Computed values

DFT (LDA) run on monoclinic Ga2GeSiO7 (Cm, No. 8), lattice fixed to that of In2GeSiO7 finished: calculated lowest direct bandgap = 1.363 eV
AM05 run on ideal β-cristobalite germanium(IV) oxide, (110) plane strained biaxially by -1% finished: energy relative to the unstrained structure = 2.044 meV/atom, average in-plane normal stress (+ tensile, − compressive) = -1.542 GPa
DFT-PBEsol run on rock salt silver monochloride, (111) plane strained biaxially by +2.4% finished: electron effective mass m* = 0.26 m₀; vs measured: unstrained AgCl (Fm-3m): electron mass 0.302 m_e
DFT-PBEsol run on tetragonal TiVO4 (P-42_1m, No. 113), uniaxial strain ε = -3% along [001] finished: mean strain normal to the load axis = 0.970 %
r2SCAN+SOC run on theta-tantalum(III) nitride finished: DOS within ~0.2 eV of EF = 0.019 states/eV per atom
DFT-r2SCAN run on zinc blende SiGe (F-43m, No. 216) finished: average volume per atom = 21.5 A^3/atom
PBE+U run on NaMnF4 (P21/c) finished: largest local spin magnetic moment μ_spin = 3.860 μB; vs measured: ordered moment 3.5 μB (for Mn, 4 K, neutron powder diffraction)
DFT-r2SCAN run on tetragonal perovskite lead(II) titanate (remark: doubtful: it includes the strain energy of another functional's geometry) finished: heat of formation = -2.52 eV atom⁻¹; vs measured: formation enthalpy -1198.7 kJ/mol, or -2.4847 eV/atom (macedonite, 298.15 K)